Calculated properties

Sb2SeTe2 (space group R3m) by PBE+D3 → calculated band gap 0.2 eV [observed: Sb2SeTe2 (alloy, R-3m): band gap 0.42 eV (98 K, FTIR)]
BP, (110) film, about 10 Å thick by DFT (PBE) → calculated band gap 0.5 eV
SnTiSe4 (space group No. 31) by optB88-vdW → calculated band gap 0.0 eV
alpha-AgF2 (space group No. 61) by r²SCAN+D3(BJ) → calculated band gap 0.0 eV [observed: band gap 2.2 eV (alpha-AgF2, ceramic, spectroscopic ellipsometry)]
alpha-cristobalite GeO2 (space group P41212), (100) surface, 5.0 Å film by PBE0@PBE → calculated band gap 6.2 eV [observed: bulk GeO2 (rutile, P42/mnm): band gap 4.6 eV (single crystal, spectroscopic ellipsometry)]
VBGe2 (space group No. 156) by HSE06 hybrid DFT → calculated band gap 0.0 eV
ZnBaF4 (space group No. 36), (110) surface, 4.0-Å-thick slab by RPBE → calculated band gap 5.7 eV
NaI (space group No. 216) by DFT (PBEsol) → calculated band gap 3.8 eV [observed: NaI (Fm-3m): band gap 5.9 eV (300 K, Tl-activated scintillator)]
PtSn3Te8 (space group No. 164), (10-10) surface, 3.7-Å-thick slab by DFT (PBE) → calculated band gap 0.0 eV
BiSb3Se2Te4 (space group No. 6), sheet, N = 2 layers by HSE06@PBE → calculated band gap 0.7 eV
VTaO5 (space group No. 31) by HSEsol → calculated band gap 3.2 eV
A-type Sc2O3, (0001) surface, 11.1-Å-thick slab by WC → calculated band gap 3.9 eV [observed: bulk Sc2O3 (Ia-3): band gap 5.7 eV]